RbNdP4O12 (P21/c): theory against experiment

Volume. Calculations give 14.05 Å³/atom with r2SCAN. In the lab it is 13.86 Å³/atom (diffraction).